## Pd3Nb2Se8 in Pbam, under 3 GPa
DFT (PBEsol) results
volume: 20.3 Å³ per atom

## CdHgO2 in P3m1
SevenNet-l3i5 (machine-learned potential) results
energy of formation: -0.59 eV per atom

## Mn2FeCo in P4mm, -0.75% equibiaxial strain in (110)
DFT (PBE) results
volume: 11.3 Å³ per atom

## Al6N5As in P3m1
DFT (PBEsol) results
energy of formation: -1.16 eV per atom

## NiCuAl2 in P4mm, on the lattice of PtCuAl2
r2SCAN meta-GGA results
density of states within about 0.2 eV of the Fermi level: 0.425 states/eV per atom
mean Fermi velocity: 6.738 10⁵ m/s

## HfPtS2Se2 in P3m1
DFT-LDA results
remark: doubtful: the gap is so narrow that the bands may be crossed or inverted
calculated smallest direct gap: 0.913 eV

## B5AlSb6 in Cm
DFT (PBE) results
hole mass (harmonic mean over directions): 0.208 m_e

## Sn2PtS5Se in Cm, +1% equibiaxial strain in (100)
HSE06@PBE results
calculated smallest direct gap: 1.696 eV

## Al2GeSiO7 in Cm
SevenNet-0+D3(BJ) (machine-learned potential) results
remark: without LO-TO splitting
top optical phonon: 1098 cm⁻¹

## Sn3Si7 in R3m
MACE-MPA-0 (machine-learned potential) results
lowest optical phonon at the zone centre (negative if imaginary): 45.43 cm⁻¹

## zinc indate in Pnma, +1.2% strain applied along the [100] axis
MACE-MPA-0 (machine-learned potential) results
volume: 13.6 Å³ per atom

## Ti2Mo2CN in Imm2, -1.6% equibiaxial strain in (100)
DFT (PBEsol) results
volume: 12.0 Å³ per atom

## corundum vanadium sesquioxide in R-3c
DFT-LDA results
net moment: 0.40 μB per atom

## BST50 in Fm-3m, -3% strain applied along the [111] axis
HSE06 hybrid DFT results
calculated band gap: 3.19 eV
experimental value: Ba0.5Sr0.5TiO3 (alloy, Pm-3m): optical gap = 3.96 eV (film)

## Ta3Ru5B2 in P4/mbm, -3.6% strain applied along the [110] axis
PET-MAD-S 1.6 (machine-learned potential) results
energy relative to the unstrained cell: 20.79 meV/atom
uniaxial stress, positive in tension: -13.81 GPa

## cubic perovskite SRO, under 10 GPa
HSE06 hybrid DFT results
net moment: 0.40 μB per atom
experimental value: SrRuO3 (orthorhombic distorted perovskite (GdFeO3 type), Pnma) at ambient pressure: saturation moment per atom = 0.28 μB (high-field magnetization)

## tantalum pentoxide in I4/mmm, under 2.5 GPa
DFT-LDA results
calculated smallest direct gap: 1.527 eV
experimental value: Ta2O5 (Amm2) at ambient pressure: band gap = 4.0 eV (powder, diffuse reflectance)

## Cu2Al2SbPCl2 in C2, -1.6% equibiaxial strain in (100)
PET-OMat-S (machine-learned potential) results
energy relative to the unstrained cell: 3.012 meV/atom
mean in-plane stress, positive in tension: -1.188 GPa

## thortveitite (scandium disilicate) in C2/m
DFT (PBE) results
energy of formation: -3.17 eV per atom

## In4P3N in P-43m, +0.8% equibiaxial strain in (001)
DFT (PBE) results
volume: 23.7 Å³ per atom

## TlAuAs2 in P4/mmm
PET-MAD-S 1.6 (machine-learned potential) results
remark: without LO-TO splitting
top optical phonon: 236 cm⁻¹

## Pd3CoSe2Te2 in P3m1, +2.4% equibiaxial strain in (0001)
DFT (PBE) results
strain normal to the (0001) plane: -2.550 %

## TiNbSi4 in F222, -2.25% biaxial strain in the (001) plane, other dimensions held
PET-OMat-S (machine-learned potential) results
energy relative to the unstrained cell: 17.51 meV/atom
mean in-plane stress, positive in tension: -8.961 GPa

## zinc-blende tin carbide in F-43m
DFT-LDA results
bulk modulus: 145 GPa